## indium gallium aluminum antimonide In2GaAlSb4 (space group I-4)
DFT-LDA results
elastic stiffness constant C33: 76.19 GPa
elastic stiffness constant C44: 35.43 GPa
Hill-averaged Poisson ratio: 0.271
Vickers hardness (empirical model): 4.181 GPa
polycrystalline longitudinal sound velocity: 4.005 km/s
speed of sound (shear waves, polycrystal): 2.245 km/s

## cesium potassium palladium germanide CsKPdGe2 (space group P-6m2)
TM results
heat of formation: 0.0 eV per atom

## mercury platinum chloride HgPtCl6 (space group C2/m), uniaxial strain ε = +1.5% along [001]
MACE-MPA-0+D3(BJ) (machine-learned potential) results
remark: without LO-TO splitting
highest optical phonon frequency at Γ: 333 1/cm

## rubidium lithium thorium oxide Rb2Li2ThO4 (space group C2/m)
r2SCAN meta-GGA results
lowest zone-center optical phonon frequency (negative if imaginary): 50.36 1/cm
one-third of the trace of the high-frequency dielectric tensor: 3.079
orientationally averaged refractive index in the long-wavelength limit: 1.755

## antifluorite dimagnesium germanide
DFT (PBEsol) results
G_VRH: 42.79 GPa
Young's modulus (Voigt–Reuss–Hill average): 101.3 GPa
elastic stiffness constant C11: 113.0 GPa
elastic stiffness constant C12: 23.70 GPa
elastic stiffness constant C44: 41.61 GPa
Hill-averaged Poisson ratio: 0.184
observed: shear modulus = 46.9 GPa (single crystal, isotropic average of measured single-crystal elastic constants), C11 = 118 GPa (single crystal, 298 K, adiabatic), C12 = 23 GPa (single crystal, 298 K, adiabatic), C44 = 47 GPa (single crystal, 298 K, adiabatic)

## zinc indium telluride Zn3In2Te2 (space group R-3m)
r2SCAN meta-GGA results
cell volume per atom: 23 A^3/atom

## SrNiAuGa intermetallic (space group R3m)
MACE-MPA-0 (machine-learned potential) results
remark: without LO-TO splitting
highest optical phonon frequency at Γ: 175 1/cm

## Lu2AsBi (space group R-3m)
HISS+SOC results
average DOS within approximately ±0.2 eV of the Fermi level: 0.118 states/eV per atom